compound; space group; case; experiment; theory; remark; result
monoclinic Al₂Au₂Se₃S; Pm, monoclinic; -; -; LDA; -; calculated minimum direct band gap 1.807 eV
rhombohedral ScNa₂O₆Cl; R3̄, rhombohedral; -; -; SOGGA; doubtful; "mean electronic dielectric constant ε∞ 4.867; static refractive index n(0) averaged over directions 2.206"
Cs2ScBiTe4; P2/m; -; -; PET-MAD-S 1.6 (machine-learned potential); -; Debye temperature (elastic) 170.9 K
rhombohedral Al₄GaN₂As₃; R3m, rhombohedral; -; -; PET-OMat-S (machine-learned potential); without LO-TO splitting; ω_max(Γ) 668 1/cm
cubic ZrAg₃NaSe₄; P4̄3m, cubic; -; -; optB88-vdW; -; orientationally averaged effective hole mass (harmonic average) 0.641 m_0
rhombohedral Gd₆TeO₁₂; R3̄, rhombohedral; -; -; r2SCAN; -; calculated band gap 3.0 eV
tetragonal InCuNi₂; I4/mmm, tetragonal; -; -; r2SCAN; -; "a-axis lattice constant 3.874 Å; cell parameter along the c axis 6.879 Å; density ρ 9.515 g/cm^3; average nearest-neighbor distance ⟨dNN⟩ 2.590 Å; shortest Ni nearest-neighbor distance 2.590 Å"
tetragonal Ba₄SbAs; P4/mmm, tetragonal; -; -; r2SCAN; -; formation energy per atom -1.1 eV/atom
Ba3Mg3AsP2H3; R3; -; -; HISS; -; cell volume per atom 22 Å³/atom
Ba2ZnH6; P-3m1; -; -; PBEsol; -; "orientationally averaged effective hole mass (harmonic average) 0.502 m_0; modulus of rigidity (Hill average) 34.70 GPa; isotropic Young's modulus in the Voigt–Reuss–Hill (VRH) scheme 83.03 GPa; C11 105.1 GPa; C12 21.71 GPa"
tetragonal Mn₂Au₃; I4/mmm, tetragonal; -; -; r2SCAN; not the ground state; K0 128 GPa
hexagonal In₃As₂Sb; P6₃mc, hexagonal; -; -; PET-OMat-S (machine-learned potential); -; formation energy per atom -0.2 eV/atom
orthorhombic Fe₃Sr₂O₅; Cmmm, orthorhombic; in the Sr₂Cu₃O₅ lattice; -; r2SCAN; without LO-TO splitting; ω_max(Γ) 594 1/cm
monoclinic Zr₂Cu₄Se₃S₃; Cm, monoclinic; -; -; PET-OMat-S+D3(BJ) (machine-learned potential); -; cell volume per atom 19 Å³/atom
Föppl-structure LiO; -; shear strain of +1.5% between the [0001] and [112̄0] directions; -; PBEsol; -; static k value 9
orthorhombic Sn₂CaSe₂S; Amm2, orthorhombic; -; -; PBEsol; doubtful: the cell and its end members may not have kept one structure; excess enthalpy over a mechanical mixture of I4/mmm CaSn₂S₃ and I4/mmm CaSn₂Se₃ 5.727 meV per atom
tetragonal Ga₂NiRuCa; I4̄m2, tetragonal; -; -; MS-PBEl; -; formation energy per atom -0.4 eV/atom
cubic Al₂CoRh; Fm3̄m, cubic; -; -; LDA; -; "C44 130.2 GPa; Hill-averaged Poisson ratio 0.291; polycrystalline longitudinal sound velocity 6.870 km s⁻¹; aggregate shear-wave velocity VS 3.728 km s⁻¹; Debye temperature (elastic) 540.9 K"
rhombohedral InAg₅; R32, rhombohedral; -; -; r2SCAN; without LO-TO splitting; ω_max(Γ) 160 1/cm
ThSi2-type YSi2; I41/amd; +1.5% biaxial strain in the (110) plane; -; PET-OMat-S (machine-learned potential); -; "E(ε) − E(0) 4.231 meV per atom; mean in-plane normal stress in the tension-positive convention 2.311 GPa"
cubic CuNi₇; Fm3̄m, cubic; -; -; PBEsol+DMFT; -; "maximum long-time d-shell magnetic moment in the paramagnetic phase 0.325 Bohr magnetons; largest instantaneous d-electron local moment 1.032 Bohr magnetons; quasiparticle mass enhancement factor m*/mb 2.283"
LaTaO4; Cmc21; -1.2% biaxial strain in the (010) plane; unstrained LaTaO4 (monoclinic P21/c): electronic permittivity 4.63 (ceramic, 300 K, infrared reflectivity fit); PBEsol; -; "lowest zone-center optical phonon frequency (negative if imaginary) 66.39 1/cm; mean electronic dielectric constant ε∞ 5.152; static refractive index n(0) averaged over directions 2.270"
orthorhombic Au₅Nb; Cmmm, orthorhombic; -; -; HSE06; -; formation energy per atom 0.1 eV/atom
tetragonal Hg₄SeTe₃; P4̄m2, tetragonal; -; -; PET-MAD-S 1.6 (machine-learned potential); -; "C44 17.85 GPa; Hill-averaged Poisson ratio 0.374; polycrystalline longitudinal sound velocity 2.659 km s⁻¹; aggregate shear-wave velocity VS 1.192 km s⁻¹; Debye temperature (elastic) 123.5 K"
Gd4P3Sb; Cmmm; -; -; r2SCAN; without LO-TO splitting; ω_max(Γ) 284 1/cm
TlInTi2O7; C2; -; -; r2SCAN+D3(BJ)-ATM; -; formation energy per atom -2.4 eV/atom
beta-AuSe; -; -; -; HSE06+D3(BJ); -; lowest zone-center optical phonon frequency (negative if imaginary) 55.95 1/cm
MgCd2PbSSe3; Pm; -; -; BEEF-vdW; -; lowest zone-center optical phonon frequency (negative if imaginary) 28.46 1/cm
tetragonal InPd₂Ti; P4/mmm, tetragonal; -; -; r2SCAN; -; "basal-plane resistivity scaling figure of merit (ρ0λ) 13.81 10⁻¹⁶ Ω m²; c-axis resistivity–mean free path product 30.90 10⁻¹⁶ Ω m²"
cubic AlAuFeTa; F4̄3m, cubic; -; -; LDA; not the ground state; lowest zone-center optical phonon frequency (negative if imaginary) 107.1 1/cm
tetragonal InSrBa₂; P4/mmm, tetragonal; -; -; HISS+SOC; -; lowest zone-center optical phonon frequency (negative if imaginary) 48.59 1/cm
monoclinic CaBaN₄; C2, monoclinic; biaxially strained by -3% in the (001) plane, cell otherwise fixed; -; HSE06; -; calculated band gap 0.0 eV